Computed values

MgPb4S4Se (R3m) was studied in PBEsol (remark: doubtful: the gap is so narrow that the bands may be inverted), where its mh* (harmonic average over directions) equals 0.136 m₀.

W3Ge (Pm-3n) was studied in PBEsol, where its VRH Poisson's ratio equals 0.299, its vL (polycrystal) equals 5.185 km/s, its transverse wave speed cT in a polycrystalline solid equals 2.777 km/s and its Debye temperature from elastic constants equals 373.2 K.

Within PBEsol, Pt5SnSb (P4/mmm) is found to have a formation energy per atom of -0.32 eV/atom.

Within PBEsol, calcium manganate (Cmcm) is found to have a formation energy per atom of -2.21 eV/atom. Experiment gives CaMnO3 (Pnma) a formation enthalpy of -1238 kJ/mol (powder).

BaCrS2 (P4/nmm) (biaxially strained by +3% in the (001) plane) was studied in PBEsol, where its E(ε) − E(0) equals 18.65 meV/atom and its average in-plane normal stress (+ tensile, − compressive) equals 4.139 GPa.

In4AlP3Sb2 (Imm2) (at 2 gigapascals) was studied in HSE06, where its average volume per atom equals 27.1 Å^3/atom.

Within HSE12, Li2InNiF8 (Cmmm) is found to have a calculated band gap of 4.05 eV.

Within LAK, InAl4As4Sb (I-4m2) is found to have an onset of the high-absorption region (α ≥ 10/μm) of 2.646 eV, a R at 589 nm of 29.89 %, a n at 589 nm of 3.408, an extinction coefficient κ (λ = 589 nm) of 0.111, a n at 193 nm of 1.257 and an extinction coefficient κ (λ = 193 nm) of 2.661.

Within MACE-MPA-0+D3(BJ) (machine-learned potential), scandium(III) oxide (R-3) is found to have a formation energy per atom of -3.68 eV/atom. Experimentally, Sc2O3 (Ia-3) has a formation enthalpy of -1909.9 kJ/mol (298 K).

Within PBEsol, Pb4SnSe3Te2 (R3m) (under biaxial strain of +1.5% in the (11-20) plane, other dimensions fixed) is found to have an E(ε) − E(0) of 4.662 meV/atom and an average in-plane normal stress (+ tensile, − compressive) of 1.637 GPa.

C7H9NO2S (P1) (at 3 gigapascals) was studied in DD-RSH-CAM, where its calculated band gap equals 6.57 eV.

Li14MnCuO9 (P3) was studied in HSE06, where its maximum site-projected spin moment equals 3.937 Bohr magnetons.

Cs2PdHg2Cl8 (C2/m) (in the Rb2PdHg2Cl8 lattice) was studied in HSE06, where its ⟨dNN⟩ equals 2.485 angstrom and its mean distance d_avg of the 10 nearest atoms from the Cs site equals 3.583 angstrom.

Within PET-MAD-S 1.6 (machine-learned potential), sodium tetrathioarsenate (Pmn21) is found to have a bulk modulus B0 of 26 GPa.

Within PBEsol, Hf3TiO8 (P-4m2) is found to have a formation energy per atom of -3.46 eV/atom.

delta′-dititanium nitride was studied in PET-MAD-S 1.6 (machine-learned potential), where its average volume per atom equals 12.6 Å^3/atom. In the lab, Ti2N (I41/amd) shows a volume of 12.58 Å³/atom (diffraction).

Mg2ZnHg4Te7 (R3m) was studied in PET-MAD-S 1.6 (machine-learned potential) (remark: without LO-TO splitting), where its highest Γ-point phonon frequency equals 273 cm-1.

Within mBEEF, CsTaI3 (P63/mmc) (remark: doubtful: it includes the strain energy of another functional's geometry) is found to have a formation energy per atom of -0.72 eV/atom.

Within r²SCAN, thortveitite-type copper(II) pyroarsenate (uniaxial strain ε = -0.8% along [001]) is found to have an average volume per atom of 12.3 Å^3/atom. When unstrained Cu2As2O7 (C2/c) is measured, the volume is 12.40 Å³/atom (293 K, diffraction).

Within BEEF-vdW, BaZn2Bi2 (I4/mmm) (under uniaxial strain of +1.5% in the [110] direction, other dimensions fixed) is found to have a calculated band gap of 0.00 eV.

CoNi2Pd3 (R32) was studied in rev-vdW-DF2 (remark: doubtful: it includes the strain energy of another functional's geometry), where its formation energy per atom equals 0.10 eV/atom.

Within HSE06, Ni6AlSe2 (I4mm) (remark: doubtful: it includes the strain energy of another functional's geometry) is found to have a formation energy per atom of -0.38 eV/atom.

Within PBEsol, Co3Pt2Si5 (C2/m) is found to have an average volume per atom of 12.3 Å^3/atom.

Within mBJ, NaBiHf2O6 (C2/m) is found to have a mh* (harmonic average over directions) of 1.880 m₀.

Within HLE17, BaReF6 (R-3) is found to have a maximum site-projected spin moment of 2.487 Bohr magnetons.

Within MACE-MPA-0 (machine-learned potential), Ta2NiAs (P21/m) (biaxially strained by -1% in the (100) plane) is found to have an E(ε) − E(0) of 3.377 meV/atom and an average in-plane normal stress (+ tensile, − compressive) of -3.528 GPa.

carbon dioxide (Pbcn) (at 2 gigapascals) was studied in vdW-DF3-opt2, where its average volume per atom equals 12.3 Å^3/atom. Experiment gives CO2 (Pa-3) at ambient pressure a volume of 14.82 Å³/atom (150 K, diffraction).

Within SevenNet-0 (machine-learned potential), Ti4RuRh (P4/mmm) is found to have a bulk modulus B0 of 178 GPa.

Within r2SCAN+SOC, Gd2B3C2 (Cmmm) (under uniaxial strain of +1.5% in the [001] direction, other dimensions fixed) is found to have a total magnetic moment per atom of 2.05 μB/atom.

Within MS0, CaPd5AlGa (I4mm) is found to have a mean density of states in a window of roughly ±0.2 eV centred on EF of 0.352 states/eV per atom.

Within r²SCAN, SrLiZnAs2 (I-4m2) (on the lattice of SrPdZnAs2) is found to have a mean density of states in a window of roughly ±0.2 eV centred on EF of 0.396 states/eV per atom.

Within r²SCAN, TaNbW6 (Cmmm) is found to have a ρ of 17.48 g/cm3, a ⟨dNN⟩ of 2.768 angstrom, a lattice parameter along the a axis of 6.395 angstrom, a b-axis length of 19.18 angstrom and a unit-cell parameter c of 6.399 angstrom.